CdTaI4 (C2/m)
functional: rev-vdW-DF2
remark: doubtful: the cells may be in different spin or electronic states, so their differences needn't come from the stated change
volume: 34.5 Å³/atom

Fe3Cr (Pm-3n)
functional: PET-OMat-S (machine-learned potential)
volume: 11.7 Å³/atom

TiCrMo2N4 (P-3m1)
functional: r²SCAN
volume: 9.4 Å³/atom

lanthanum diphosphide (LaP2) (Fm-3m)
functional: rSCAN
volume: 26.6 Å³/atom
lab value: LaP2 (Cc): volume 22.77 Å³/atom (diffraction)